First-principles data

compound & symmetry & case & method & remark & result & experiment \\
\hline
ordered Hf₀.₅Zr₀.₅O₂ & No. 65 & P = 4 GPa & HSE06@PBE & - & computed band gap 5.71 eV & - \\
Cu₂SnF₆ & No. 162 & - & PBE & - & density 4.932 g/cm³; mean distance to the nearest neighbour 2.115 Å; lattice constant a 5.322 Å; lattice constant c 4.938 Å; mean distance from the Cu site to its 6 nearest neighbours 2.199 Å & - \\
Mo₃ReS₈ & No. 6 & under biaxial strain of +1.6% in the (001) plane, other dimensions fixed & LDA & - & density of states within about 0.4 eV of the Fermi level 0.263 states/eV per atom & - \\
WSSe & - & nanosheet & LDA & - & electron affinity 4.08 eV & - \\
Ga₃Al₂BN₆ & No. 8 & P = 4 GPa & PBEsol & - & hole mass (harmonic mean over directions) 0.689 m_e & - \\
orthorhombic LaScO3 & Pnma & - & MACE-MPA-0 (machine-learned potential) & - & volume 13.5 Å³/atom & volume 13.31 Å³/atom (diffraction) \\
HfSn₅N₈ & No. 216 & - & HSE06@PBE & - & computed smallest direct gap 1.881 eV & - \\
cubic perovskite BaIrO₃ & - & - & r²SCAN & doubtful & largest spin moment on one atom 0.790 μB & - \\
1T-TiSe₂ & No. 164 & -1.5% isotropic strain within the (0001) plane & PBE+D3(BJ) & - & density of states within about 0.2 eV of the Fermi level 0.326 states/eV per atom; mean Fermi velocity 4.494 10⁵ m/s; energy relative to the unstrained cell 4.266 meV/atom; mean in-plane stress, positive in tension -2.075 GPa & - \\
ordered Sn₀.₅Ge₀.₅O₂ & No. 14 & under biaxial strain of +1% in the (001) plane, other dimensions fixed & PBEsol & - & mean distance to the nearest neighbour 1.927 Å; shortest distance from Ge to its first shell of neighbours 1.882 Å; longest distance from Ge to its first shell of neighbours 1.977 Å & - \\
3R-MoS₂ & - & - & LDA & - & lowest optical phonon at the zone centre (negative if imaginary) 294.8 cm⁻¹ & - \\
ordered In₀.₈Al₀.₂P & No. 82 & - & HSE06 & - & computed smallest direct gap 1.722 eV & In0.8Al0.2P (P63mc): band gap 1.8 eV (nanostructure, 300 K, broad cathodoluminescence peak assigned to the shell) \\
ordered Ta₀.₂₅Nb₀.₇₅N & No. 156 & P = 9 GPa & LDA & - & lattice constant a 2.913 Å; lattice constant c 11.09 Å; density 10.50 g/cm³; mean distance to the nearest neighbour 2.165 Å; shortest distance from Nb to its first shell of neighbours 2.156 Å; longest distance from Nb to its first shell of neighbours 2.226 Å & - \\
Au2GeS3 & Imm2 & - & PET-OMat-S (machine-learned potential) & - & volume 22.6 Å³/atom & - \\
ZrSn₃S₄Se₄ & No. 156 & - & PBE+D3(BJ) & - & lattice constant a 3.736 Å; lattice constant c 23.63 Å; density 5.183 g/cm³; mean distance to the nearest neighbour 2.637 Å & - \\
AlB₄P₅ & No. 8 & - & GFN1-xTB (tight binding) & - & computed band gap 1.31 eV & - \\